Simulation summary

Crystal & Space group & Method & Result & expt. \\
\hline
CHg$_{2}$NS & No. 12 & optB88-vdW & volume 23.0 Å³/atom & - \\
Al$_{2}$As$_{5}$CuGe$_{2}$ & No. 5 & r²SCAN & electronic permittivity 13.71 & - \\
CsTe$_{2}$Y$_{3}$Zn$_{4}$ & No. 194 & r²SCAN & spin polarisation of the current, negative for the minority spin 0.0 %; highest plasma frequency of any direction 2.45 eV; resistivity times mean free path 54.5 10⁻¹⁶ Ω m²; resistivity times mean free path, along the best axis 39.2 10⁻¹⁶ Ω m²; root-mean-square Fermi velocity 3.61 10⁵ m/s & - \\
CaN$_{2}$Ta & No. 166 & r²SCAN & resistivity at 300 K of a square wire 8 nm wide in r2SCAN 63.6 μΩ cm & - \\
Al$_{2}$Mo$_{3}$Si$_{4}$ & No. 21 & r²SCAN & net moment 0.00 μB/atom & - \\
BeLiSb & No. 186 & a calculation of effective masses (r²SCAN on HSE06's structure, without spin-orbit coupling) & hole mass in the lightest direction 0.10 mₑ; hole mass in the heaviest direction 0.55 mₑ; holes' distance to the next band at their edge 0.16 eV; electrons' least distance to the next band, among the states near their edge 0.68 eV; holes' least distance to the next band, among the states near their edge 0.08 eV; mean mass of the heavier carrier in r2SCAN 0.36 mₑ & - \\
IrO$_{3}$Tl & No. 148 & vdW-DF3-opt2 & density 9.29 g/cm³; energy above competing phases 105 meV/atom; states at Fermi level 0.52 per eV per atom & - \\
lithium magnesium germanate (Li$_{2}$MgGeO$_{4}$) & No. 12 & GGA-PBEsol & static permittivity 20.7 & - \\
Th3P4-type La$_{3}$Se$_{4}$ & - & r²SCAN & volume 26.9 Å³/atom & volume 26.45 Å³/atom (diffraction) \\
Nb$_{4}$Ru$_{4}$TcY & No. 166 & PBEsol with the coupling to phonons & Sommerfeld coefficient γ 44.63 mJ/(mol K²) & - \\
AuN4Na3 & No. 123 & r²SCAN & energy of formation -0.15 eV/atom & - \\
BiLuS$_{3}$ & No. 161 & r²SCAN+D4 & density 6.31 g/cm³; energy above competing phases 32 meV/atom & - \\